Simulation summary

SmFe4Al8 (I4/mmm) by DFT-r2SCAN (remark: metallic, and in good metals electrons carry most of the heat) => Pugh ratio (K/G) 1.32, P-wave velocity VP 6.71 km s⁻¹, transverse sound velocity 4.12 km s⁻¹, average speed of sound 4.55 km s⁻¹, Debye temperature (ΘD) 552 K, κ_min 1.4 W/m-K
ordered Mg0.5Hg0.5S (No. 122) by DFT-r2SCAN => Pugh ratio (K/G) 3.33, P-wave velocity VP 4.08 km s⁻¹, transverse sound velocity 1.89 km s⁻¹, average speed of sound 2.13 km s⁻¹, Debye temperature (ΘD) 219 K, κ_min 0.52 W/m-K
Ba2NF (Fd-3m) by DFT-r2SCAN => Pugh ratio (K/G) 1.94, P-wave velocity VP 4.02 km s⁻¹, transverse sound velocity 2.22 km s⁻¹, average speed of sound 2.47 km s⁻¹, Debye temperature (ΘD) 259 K, κ_min 0.58 W/m-K
Zr9Ni2P4 (P4/mbm) by DFT-r2SCAN (remark: metallic, and in good metals electrons carry most of the heat) => Pugh ratio (K/G) 1.76, P-wave velocity VP 6.23 km s⁻¹, transverse sound velocity 3.54 km s⁻¹, average speed of sound 3.94 km s⁻¹, Debye temperature (ΘD) 449 K, κ_min 1.1 W/m-K
cadmium osmate (No. 227) by DFT-r2SCAN => Pugh ratio (K/G) 2.05, P-wave velocity VP 5.88 km s⁻¹, transverse sound velocity 3.19 km s⁻¹, average speed of sound 3.56 km s⁻¹, Debye temperature (ΘD) 463 K, κ_min 1.3 W/m-K; vs measured: Debye temperature 354 K (polycrystal, calorimetric, T^3 term of heat capacity)
Ba2Cr2Ti4O13 (C2/m) by r²SCAN+U => Pugh ratio (K/G) 1.89, P-wave velocity VP 7.04 km s⁻¹, transverse sound velocity 3.92 km s⁻¹, average speed of sound 4.36 km s⁻¹, Debye temperature (ΘD) 559 K, κ_min 1.5 W/m-K
Ca2Pd2Si (Fdd2) by DFT-r2SCAN (remark: metallic, and in good metals electrons carry most of the heat) => Pugh ratio (K/G) 2.46, P-wave velocity VP 4.57 km s⁻¹, transverse sound velocity 2.35 km s⁻¹, average speed of sound 2.63 km s⁻¹, Debye temperature (ΘD) 284 K, κ_min 0.68 W/m-K
Y2ScSb3 (C2/m) by r²SCAN+rVV10 (remark: metallic, and in good metals electrons carry most of the heat) => Pugh ratio (K/G) 1.66, P-wave velocity VP 4.58 km s⁻¹, transverse sound velocity 2.65 km s⁻¹, average speed of sound 2.94 km s⁻¹, Debye temperature (ΘD) 288 K, κ_min 0.59 W/m-K
PbMnO4B (No. 62) by r²SCAN+U => Pugh ratio (K/G) 2.06, P-wave velocity VP 4.09 km s⁻¹, transverse sound velocity 2.22 km s⁻¹, average speed of sound 2.48 km s⁻¹, Debye temperature (ΘD) 318 K, κ_min 0.88 W/m-K
CuIr2Rh (No. 12) by DFT-r2SCAN (remark: metallic, and in good metals electrons carry most of the heat) => Pugh ratio (K/G) 1.98, P-wave velocity VP 5.40 km s⁻¹, transverse sound velocity 2.97 km s⁻¹, average speed of sound 3.31 km s⁻¹, Debye temperature (ΘD) 413 K, κ_min 1.1 W/m-K
RhSiTe3 (No. 148) by r²SCAN+rVV10 => Pugh ratio (K/G) 1.80, P-wave velocity VP 3.16 km s⁻¹, transverse sound velocity 1.78 km s⁻¹, average speed of sound 1.99 km s⁻¹, Debye temperature (ΘD) 198 K, κ_min 0.42 W/m-K
FeHf2Ge2 (No. 12) by DFT-r2SCAN (remark: metallic, and in good metals electrons carry most of the heat) => Pugh ratio (K/G) 1.82, P-wave velocity VP 4.77 km s⁻¹, transverse sound velocity 2.69 km s⁻¹, average speed of sound 2.99 km s⁻¹, Debye temperature (ΘD) 348 K, κ_min 0.86 W/m-K
Rb3SbS4 (No. 62) by r²SCAN+rVV10 => Pugh ratio (K/G) 1.94, P-wave velocity VP 3.06 km s⁻¹, transverse sound velocity 1.69 km s⁻¹, average speed of sound 1.88 km s⁻¹, Debye temperature (ΘD) 177 K, κ_min 0.36 W/m-K
AlPtSr (No. 57) by DFT-r2SCAN (remark: metallic, and in good metals electrons carry most of the heat) => Pugh ratio (K/G) 2.44, P-wave velocity VP 3.75 km s⁻¹, transverse sound velocity 1.93 km s⁻¹, average speed of sound 2.16 km s⁻¹, Debye temperature (ΘD) 227 K, κ_min 0.53 W/m-K
Y2OI3 (No. 12) by r²SCAN+rVV10 => Pugh ratio (K/G) 1.70, P-wave velocity VP 2.61 km s⁻¹, transverse sound velocity 1.50 km s⁻¹, average speed of sound 1.67 km s⁻¹, Debye temperature (ΘD) 156 K, κ_min 0.31 W/m-K
BaAg2SiTe2S2 (C2) by r²SCAN+rVV10 => Pugh ratio (K/G) 2.94, P-wave velocity VP 3.22 km s⁻¹, transverse sound velocity 1.56 km s⁻¹, average speed of sound 1.75 km s⁻¹, Debye temperature (ΘD) 174 K, κ_min 0.39 W/m-K
GaIn2Pd9 (No. 123) by DFT-r2SCAN (remark: metallic, and in good metals electrons carry most of the heat) => Pugh ratio (K/G) 4.43, P-wave velocity VP 4.38 km s⁻¹, transverse sound velocity 1.83 km s⁻¹, average speed of sound 2.06 km s⁻¹, Debye temperature (ΘD) 246 K, κ_min 0.72 W/m-K
Bi2NiHfO6 (P21/c) by r²SCAN+U => Pugh ratio (K/G) 2.40, P-wave velocity VP 5.05 km s⁻¹, transverse sound velocity 2.61 km s⁻¹, average speed of sound 2.93 km s⁻¹, Debye temperature (ΘD) 372 K, κ_min 1.0 W/m-K
Fe2ThSiC (No. 63) by DFT-r2SCAN (remark: metallic, and in good metals electrons carry most of the heat) => Pugh ratio (K/G) 1.61, P-wave velocity VP 5.55 km s⁻¹, transverse sound velocity 3.24 km s⁻¹, average speed of sound 3.59 km s⁻¹, Debye temperature (ΘD) 435 K, κ_min 1.1 W/m-K
HfPo (No. 194) by DFT-r2SCAN (remark: metallic, and in good metals electrons carry most of the heat) => Pugh ratio (K/G) 1.67, P-wave velocity VP 3.59 km s⁻¹, transverse sound velocity 2.07 km s⁻¹, average speed of sound 2.30 km s⁻¹, Debye temperature (ΘD) 233 K, κ_min 0.50 W/m-K
Sc2NbCo2 (Immm) by DFT-r2SCAN (remark: metallic, and in good metals electrons carry most of the heat) => Pugh ratio (K/G) 2.80, P-wave velocity VP 5.33 km s⁻¹, transverse sound velocity 2.62 km s⁻¹, average speed of sound 2.95 km s⁻¹, Debye temperature (ΘD) 342 K, κ_min 0.89 W/m-K
SnAl2Pt9 (No. 123) by DFT-r2SCAN (remark: metallic, and in good metals electrons carry most of the heat) => Pugh ratio (K/G) 2.69, P-wave velocity VP 4.50 km s⁻¹, transverse sound velocity 2.24 km s⁻¹, average speed of sound 2.52 km s⁻¹, Debye temperature (ΘD) 302 K, κ_min 0.81 W/m-K
VSrBaS4 (No. 11) by r²SCAN+rVV10 => Pugh ratio (K/G) 2.36, P-wave velocity VP 3.96 km s⁻¹, transverse sound velocity 2.06 km s⁻¹, average speed of sound 2.31 km s⁻¹, Debye temperature (ΘD) 232 K, κ_min 0.51 W/m-K
C4H4CuN4O6 (No. 53) by r²SCAN+rVV10 => Pugh ratio (K/G) 2.09, P-wave velocity VP 4.57 km s⁻¹, transverse sound velocity 2.47 km s⁻¹, average speed of sound 2.76 km s⁻¹, Debye temperature (ΘD) 378 K, κ_min 1.1 W/m-K
C14H12ClCoN11 (P21) by r²SCAN+rVV10 => Pugh ratio (K/G) 2.12, P-wave velocity VP 3.84 km s⁻¹, transverse sound velocity 2.06 km s⁻¹, average speed of sound 2.30 km s⁻¹, Debye temperature (ΘD) 315 K, κ_min 0.93 W/m-K
FeVP2O8F2 (No. 2) by r²SCAN+U => Pugh ratio (K/G) 1.29, P-wave velocity VP 6.37 km s⁻¹, transverse sound velocity 3.94 km s⁻¹, average speed of sound 4.34 km s⁻¹, Debye temperature (ΘD) 570 K, κ_min 1.5 W/m-K
Ga9Co3Y2 (No. 63) by DFT-r2SCAN (remark: metallic, and in good metals electrons carry most of the heat) => Pugh ratio (K/G) 1.60, P-wave velocity VP 5.42 km s⁻¹, transverse sound velocity 3.17 km s⁻¹, average speed of sound 3.51 km s⁻¹, Debye temperature (ΘD) 420 K, κ_min 1.1 W/m-K
CrBiAsO6 (No. 5) by r²SCAN+U => Pugh ratio (K/G) 2.50, P-wave velocity VP 5.98 km s⁻¹, transverse sound velocity 3.05 km s⁻¹, average speed of sound 3.42 km s⁻¹, Debye temperature (ΘD) 447 K, κ_min 1.3 W/m-K
FeGeF4 (No. 15) by r²SCAN+U+rVV10 => Pugh ratio (K/G) 2.14, P-wave velocity VP 3.25 km s⁻¹, transverse sound velocity 1.74 km s⁻¹, average speed of sound 1.95 km s⁻¹, Debye temperature (ΘD) 241 K, κ_min 0.65 W/m-K
SnGa6Ag (No. 2) by DFT-r2SCAN (remark: metallic, and in good metals electrons carry most of the heat) => Pugh ratio (K/G) 3.64, P-wave velocity VP 3.46 km s⁻¹, transverse sound velocity 1.55 km s⁻¹, average speed of sound 1.75 km s⁻¹, Debye temperature (ΘD) 193 K, κ_min 0.50 W/m-K
Ir5Ru2Co2 (No. 2) by DFT-r2SCAN (remark: metallic, and in good metals electrons carry most of the heat) => Pugh ratio (K/G) 1.66, P-wave velocity VP 5.66 km s⁻¹, transverse sound velocity 3.27 km s⁻¹, average speed of sound 3.63 km s⁻¹, Debye temperature (ΘD) 455 K, κ_min 1.2 W/m-K
mackinawite (ferrous sulfide) by r²SCAN+rVV10 => Pugh ratio (K/G) 1.49, P-wave velocity VP 3.96 km s⁻¹, transverse sound velocity 2.36 km s⁻¹, average speed of sound 2.61 km s⁻¹, Debye temperature (ΘD) 294 K, κ_min 0.69 W/m-K; vs measured: Debye temperature 257 K (tetragonal anti-PbO type, single crystal, calorimetric, relaxation calorimetry)